Computed values

Q: What does PET-MAD-S 1.6+D3(BJ) (machine-learned potential) give for TiSn4S10 in C2/m?
A: The volume is 22.3 Å³/atom.

Task: estimate the MACE-MPA-0+D3(BJ) (machine-learned potential) result for a substitutional Rb impurity at the K site in K2ZrO3 (potassium zirconate) in Pnma (1 of 8 replaced).
Answer: substitution energy 0.15 eV

Task: estimate the r²SCAN+rVV10 result for W2S3Se in P3m1.
Answer: calculated widest gap near the Fermi level 0.743 eV and calculated gap between filled and empty levels 0.743 eV

Q: What does DFT (PBE) give for the (001) surface of rutile GeO2 in P42/mnm (4.3 Å film) (remark: doubtful: it includes the strain energy of another functional's geometry)?
A: The surface energy is 2.03 J/m2.

Task: estimate the r2SCAN meta-GGA result for N substituting for O in anatase-type SnO2 in I41/amd (1 in 20).
Answer: lattice constant a 4.013 Å, lattice constant c 10.21 Å, mean distance from the doped site to its 3 nearest neighbours 2.118 Å and change in volume per atom 0.725 %

Q: What does r2SCAN meta-GGA give for a V_Sb^× center (site 3 of 3) in ordered In0.5Ga0.5As0.25Sb0.75 in P1 (32-atom supercell, referenced to the pure elements) (remark: doubtful)?
A: The formation energy is 2.75 eV.

Q: What does r²SCAN+rVV10 give for a neutral Te-on-Sb antisite in a sheet of BiSbTe3 (20-atom cell, from the pure elements) (remark: doubtful: it includes the strain energy of another functional's geometry)?
A: The formation energy is 1.14 eV.

Q: What does rSCAN give for zinc-blende SiGe in F-43m?
A: The calculated band gap is 0.77 eV.
In experiments on Si0.5Ge0.5 (alloy, amorphous), the optical gap is 1.45 eV (film, hydrogenated a-Si,Ge:H, about 50 at.% Ge, glow discharge, Tauc plot).

Q: What does HSE06@PBE give for a two-dimensional crystal of Bi2SeTe2 in R3m (3 layers thick)?
A: The calculated smallest direct gap is 0.606 eV.
In experiments on bulk Bi2SeTe2 (kawazulite, rhombohedral tetradymite-type, R-3m), the band gap is 0.3 eV (single crystal, 295 K, infrared reflectance with Kramers-Kronig analysis).

Task: estimate the DFT (PBEsol) result for a V_S^× center in galena (lead sulfide) (32-atom supercell, S-rich conditions).
Answer: formation energy 2.09 eV

Q: What does DFT (PBE) give for Cr2MoWN4 in Fmm2 (remark: doubtful)?
A: The volume is 9.2 Å³/atom.

Q: What does DFT (PBEsol) give for a neutral H interstitial in GeSi3 in P3m1 (48-atom cell)?
A: The largest shift of a host atom is 0.465 Å.

Task: estimate the DFT (PBEsol) result for a Ga_Zn center in ordered Hg0.5Zn0.5Te in R3m (1 in every 7 substituted).
Answer: substitution energy 0.84 eV

Task: estimate the DFT (PBEsol) result for SnGe2Te3 in Cm.
Answer: volume 27.7 Å³/atom

Task: estimate the AM05 result for AuCuFe2Bi2 in P-4m2 (remark: doubtful: it includes the strain energy of another functional's geometry).
Answer: formation energy 0.34 eV/atom

Q: What does SCAN give for delafossite AgRhO2 in R-3m (remark: doubtful: it includes the strain energy of another functional's geometry)?
A: The formation energy is -0.80 eV/atom.

Task: estimate the SevenNet-0 (machine-learned potential) result for NaYSe2 in R-3m.
Answer: volume 26.1 Å³/atom

Task: estimate the DFT (PBE) result for the (001) surface of IrO2 in P42/mnm (8.0 Å film).
Answer: density of states within about 0.2 eV of the Fermi level 0.887 states/eV per atom

Task: estimate the PBE+D3(BJ) result for a thin (010)-oriented layer of Ga2AlNP2 (≈7-Å-thick layer, indices in the ordered crystal's lattice basis).
Answer: electron affinity 3.79 eV

Task: estimate the r2SCAN meta-GGA result for AgBiCrMoO8 in I-4.
Answer: electron effective mass 1.78 m_e

Q: What does MACE-MPA-0 (machine-learned potential) give for an In_Mg center in MgY2C2 in P-6m2 (1 in every 7 substituted)?
A: The substitution energy is -0.43 eV.

Task: estimate the DFT (PBE) result for a Ge_Ga center (site 2 of 3) in ordered Ga0.375Al0.625As in P3m1 (1 in every 9 substituted).
Answer: lattice constant a 4.060 Å, lattice constant c 26.70 Å, mean distance from the doped site to its 4 nearest neighbours 2.556 Å and change in volume per atom 0.433 %

Q: What does PET-OMat-S (machine-learned potential) give for CoNiGe2 in Pmc21?
A: The formation energy is -0.26 eV/atom.

Task: estimate the DFT (PBEsol) result for a (100)-oriented surface of Ga3P2As in I-4m2 (3.9-Å-thick slab).
Answer: ionization potential 5.31 eV